Within PET-OMat-S (machine-learned potential), In2NAs (R3m) is found to have an atomic volume of 22.3 Å³ per atom. CuAu-ordered InGaP2 (-2% (001) biaxial strain) was studied in GFN1-xTB (tight binding), where its atomic volume equals 23.6 Å³ per atom. Within PET-MAD-S 1.6 (machine-learned potential), BaSrSi4 (P2/m) (+0.75% (010) biaxial strain) is found to have an atomic volume of 24.8 Å³ per atom. Within PBE, TaSiC2 (P3m1) (ordering with P3m1 symmetry, 12% of pairs unlike) is found to have an atomic volume of 12.4 Å³ per atom. Within PBE+D3(BJ), Ga2SeS (R3m) is found to have an atomic volume of 23.2 Å³ per atom. Within PBE, YAl6InN8 (C2/m) (at p = 12 GPa) is found to have an atomic volume of 9.6 Å³ per atom. Experimentally, NaNbO3 (Pbcm) has a volume of 11.88 Å³/atom (diffraction). Within r2SCAN, tetragonal sodium niobium oxide (P4/mbm) is found to have an atomic volume of 11.9 Å³ per atom. Within GFN1-xTB (tight binding), Ga2AlBP4 (Pm) (-3% (001) biaxial strain) is found to have an atomic volume of 18.7 Å³ per atom.